Simulation summary

Calculations on Cu$_{2}$Rb$_{3}$Cl$_{7}$ in Ccce, #68 with r²SCAN+rVV10 yield a band-gap shift per unit pressure of -170 meV/GPa, a calculated change in band gap per unit volumetric strain of 3.82 eV, a calculated direct band gap deformation potential ∂E$_{g}$,dir/∂ln V of 2.97 eV, a logarithmic derivative of the magnetic moment with respect to volume of 0.39 and a bulk modulus of 22.5 GPa. With DFT-r2SCAN, we obtain for α-AgSO$_{4}$ in C2/c, #15 a band-gap shift per unit pressure of -27.5 meV/GPa, a calculated change in band gap per unit volumetric strain of 0.82 eV, a calculated direct band gap deformation potential ∂E$_{g}$,dir/∂ln V of 0.08 eV, a logarithmic derivative of the magnetic moment with respect to volume of -0.11 and a bulk modulus of 29.8 GPa. Calculations on RhLa$_{2}$SrO$_{6}$ in P2$_{1}$/c, #14 with DFT-r2SCAN yield a band-gap shift per unit pressure of -12.7 meV/GPa, a calculated change in band gap per unit volumetric strain of 1.72 eV, a calculated direct band gap deformation potential ∂E$_{g}$,dir/∂ln V of 1.05 eV, a logarithmic derivative of the magnetic moment with respect to volume of 0.13 and a bulk modulus of 136 GPa. Calculations on winstanleyite (TiTe$_{3}$O$_{8}$) with DFT-r2SCAN yield a band-gap shift per unit pressure of -7.7 meV/GPa, a calculated change in band gap per unit volumetric strain of 0.30 eV, a calculated direct band gap deformation potential ∂E$_{g}$,dir/∂ln V of 0.36 eV and a bulk modulus of 38.9 GPa. Calculations on Ca$_{5}$SrO$_{6}$ in C2/m, #12 with DFT-r2SCAN yield a band-gap shift per unit pressure of -2.6 meV/GPa, a calculated change in band gap per unit volumetric strain of 0.29 eV, a calculated direct band gap deformation potential ∂E$_{g}$,dir/∂ln V of 0.74 eV and a bulk modulus of 112 GPa. With DFT-r2SCAN, we obtain for Ag2CdZn3Ga2S8 in P1 a band-gap shift per unit pressure of 51.0 meV/GPa, a calculated change in band gap per unit volumetric strain of -3.59 eV, a calculated direct band gap deformation potential ∂E$_{g}$,dir/∂ln V of -3.59 eV and a bulk modulus of 70.4 GPa. Calculations on ScAg$_{2}$F$_{5}$ in Pnma, #62 with DFT-r2SCAN yield a band-gap shift per unit pressure of -6.2 meV/GPa, a calculated change in band gap per unit volumetric strain of 0.43 eV, a calculated direct band gap deformation potential ∂E$_{g}$,dir/∂ln V of 0.43 eV and a bulk modulus of 69.2 GPa. With DFT-r2SCAN, we obtain for CaGe4O9 in C2 a band-gap shift per unit pressure of 64.3 meV/GPa, a calculated change in band gap per unit volumetric strain of -7.94 eV, a calculated direct band gap deformation potential ∂E$_{g}$,dir/∂ln V of -7.83 eV and a bulk modulus of 124 GPa. With r²SCAN+rVV10, we obtain for CuC6O6S2F4·6H2O in P-1 a band-gap shift per unit pressure of 18.3 meV/GPa, a calculated change in band gap per unit volumetric strain of -0.23 eV, a calculated direct band gap deformation potential ∂E$_{g}$,dir/∂ln V of -0.19 eV and a bulk modulus of 12.6 GPa. Calculations on CuAgCaF$_{6}$ in P-31c, #163 with DFT-r2SCAN yield a band-gap shift per unit pressure of -28.4 meV/GPa, a calculated change in band gap per unit volumetric strain of 1.37 eV, a calculated direct band gap deformation potential ∂E$_{g}$,dir/∂ln V of 1.37 eV, a logarithmic derivative of the magnetic moment with respect to volume of 0.55 and a bulk modulus of 48.1 GPa. With DFT-r2SCAN, we obtain for GaFeLa$_{3}$S$_{7}$ in P6$_{3}$, #173 a band-gap shift per unit pressure of -8.2 meV/GPa, a calculated change in band gap per unit volumetric strain of 0.48 eV, a calculated direct band gap deformation potential ∂E$_{g}$,dir/∂ln V of 0.29 eV, a logarithmic derivative of the magnetic moment with respect to volume of 0.19 and a bulk modulus of 58.1 GPa. With DFT-r2SCAN, we obtain for RuTmSr$_{2}$O$_{6}$ in P2$_{1}$/c, #14 (remark: 4f levels left out; 4f moments left out) a band-gap shift per unit pressure of -5.1 meV/GPa, a calculated change in band gap per unit volumetric strain of 0.79 eV, a calculated direct band gap deformation potential ∂E$_{g}$,dir/∂ln V of 0.68 eV, a logarithmic derivative of the magnetic moment with respect to volume of 0.11 and a bulk modulus of 157 GPa. With r²SCAN+rVV10, we obtain for C$_{2}$H$_{2}$BrN$_{3}$Zn in P2$_{1}$/c, #14 a band-gap shift per unit pressure of 30.5 meV/GPa, a calculated change in band gap per unit volumetric strain of -0.44 eV, a calculated direct band gap deformation potential ∂E$_{g}$,dir/∂ln V of -0.76 eV and a bulk modulus of 14.6 GPa. Calculations on K$_{3}$TaO$_{8}$ in I-42m, #121 with DFT-r2SCAN yield a band-gap shift per unit pressure of 55.6 meV/GPa, a calculated change in band gap per unit volumetric strain of -2.04 eV, a calculated direct band gap deformation potential ∂E$_{g}$,dir/∂ln V of -2.36 eV and a bulk modulus of 36.7 GPa. With DFT-r2SCAN, we obtain for K$_{3}$HS$_{2}$O$_{8}$ in C2/c, #15 a band-gap shift per unit pressure of 163 meV/GPa, a calculated change in band gap per unit volumetric strain of -4.71 eV, a calculated direct band gap deformation potential ∂E$_{g}$,dir/∂ln V of -4.71 eV and a bulk modulus of 28.9 GPa. With DFT-r2SCAN, we obtain for RuSeS in Pmn2$_{1}$, #31 a band-gap shift per unit pressure of 3.7 meV/GPa, a calculated change in band gap per unit volumetric strain of -0.56 eV, a calculated direct band gap deformation potential ∂E$_{g}$,dir/∂ln V of -1.17 eV and a bulk modulus of 154 GPa. Calculations on K2Cu(CO3)2 in Fdd2 with DFT-r2SCAN yield a band-gap shift per unit pressure of 38.4 meV/GPa, a calculated change in band gap per unit volumetric strain of -1.13 eV, a calculated direct band gap deformation potential ∂E$_{g}$,dir/∂ln V of -1.61 eV, a logarithmic derivative of the magnetic moment with respect to volume of 0.00 and a bulk modulus of 29.4 GPa. Calculations on Sr$_{6}$AsP$_{2}$N in P2$_{1}$/c, #14 with r²SCAN+rVV10 yield a band-gap shift per unit pressure of 32.4 meV/GPa, a calculated change in band gap per unit volumetric strain of -1.39 eV, a calculated direct band gap deformation potential ∂E$_{g}$,dir/∂ln V of -1.78 eV and a bulk modulus of 42.9 GPa. Calculations on Al$_{2}$Sm$_{2}$SrO$_{7}$ in I4/mmm, #139 with DFT-r2SCAN (remark: 4f levels left out) yield a band-gap shift per unit pressure of -6.9 meV/GPa, a calculated change in band gap per unit volumetric strain of 1.30 eV, a calculated direct band gap deformation potential ∂E$_{g}$,dir/∂ln V of 1.41 eV and a bulk modulus of 189 GPa. Experiment gives it a bulk modulus of 159.8 GPa (polycrystal, sound velocity). Calculations on CuN$_{2}$H$_{6}$Br in C2/c, #15 with r²SCAN+rVV10 yield a band-gap shift per unit pressure of -57.8 meV/GPa, a calculated change in band gap per unit volumetric strain of 0.87 eV, a calculated direct band gap deformation potential ∂E$_{g}$,dir/∂ln V of 0.78 eV and a bulk modulus of 15.1 GPa. Calculations on Ta$_{2}$SrBaO$_{7}$ in Immm, #71 with DFT-r2SCAN yield a band-gap shift per unit pressure of 8.6 meV/GPa, a calculated change in band gap per unit volumetric strain of -1.05 eV and a bulk modulus of 122 GPa. With DFT-r2SCAN, we obtain for davanite (K₂TiSi₆O₁₅) a band-gap shift per unit pressure of 49.8 meV/GPa, a calculated change in band gap per unit volumetric strain of -3.33 eV, a calculated direct band gap deformation potential ∂E$_{g}$,dir/∂ln V of -3.17 eV and a bulk modulus of 66.9 GPa. Calculations on C$_{22}$H$_{18}$CdN$_{8}$O$_{8}$ in P-1, #2 with r²SCAN+rVV10 yield a band-gap shift per unit pressure of -104 meV/GPa, a calculated change in band gap per unit volumetric strain of 1.74 eV, a calculated direct band gap deformation potential ∂E$_{g}$,dir/∂ln V of 1.89 eV and a bulk modulus of 16.7 GPa. With r²SCAN+U, we obtain for VKCs$_{2}$F$_{6}$ in R-3m, #166 a band-gap shift per unit pressure of -10.3 meV/GPa, a calculated change in band gap per unit volumetric strain of 0.42 eV, a calculated direct band gap deformation potential ∂E$_{g}$,dir/∂ln V of 0.30 eV, a logarithmic derivative of the magnetic moment with respect to volume of 0.02 and a bulk modulus of 40.2 GPa.